Computed values

Ag2Cl6NaTl in R3, rhombohedral by r2SCAN+SOC -> average electron effective mass 0.58 m0
Co5Ni in P4/mmm, tetragonal by r2SCAN -> ΔH_f -0.02 eV per atom
Ag2HgPbS2Se2 in Fmm2, orthorhombic by r2SCAN -> ΔH_f -0.21 eV per atom
CrSiTe3 in R-3, rhombohedral, ε_[1-100] = +0.8%, uniaxial by r2SCAN+D3(BJ) (remark: without LO-TO splitting) -> highest phonon wavenumber at q = 0 (without LO–TO splitting) 517 cm^-1 [experiment: CrSiTe3 (R-3): highest zone-centre phonon 518 cm⁻¹ (at a low temperature, by Raman spectroscopy, on a single crystal)]
SbTe2Se3 in Pm by PET-OMAD-S (machine-learned potential) -> volume per atom 26.4 Å³ per atom
CuGaLaNi in R3m, rhombohedral by vdW-DF2 (remark: doubtful: it includes the strain energy of another functional's geometry) -> ΔH_f -0.31 eV per atom
Cd7S5Te2 in R3m, rhombohedral by Stillinger-Weber (force field) (remark: without LO-TO splitting) -> highest phonon wavenumber at q = 0 (without LO–TO splitting) 368 cm^-1
AuIn2Pd in P-3m1, trigonal by PET-OMat-S (machine-learned potential) -> volume per atom 22.2 Å³ per atom
As3GaIn3Sb in Pm, monoclinic, uniaxial [001] strain of +1.5%, laterally clamped by HISS+SOC (remark: doubtful: the gap is so narrow that the bands may be crossed or inverted) -> calculated minimum direct band gap 0.129 eV
MnMoTi in Imma, orthorhombic by PET-OMat-S (machine-learned potential) -> bulk modulus 189 GPa
Cs3TeO4F in P-43m, -1.5% biaxial strain in the (111) plane by WC -> calculated band gap 3.25 eV
Nb4Se3S in P-6m2, at 15 GPa by r2SCAN (remark: without LO-TO splitting) -> highest phonon wavenumber at q = 0 (without LO–TO splitting) 407 cm^-1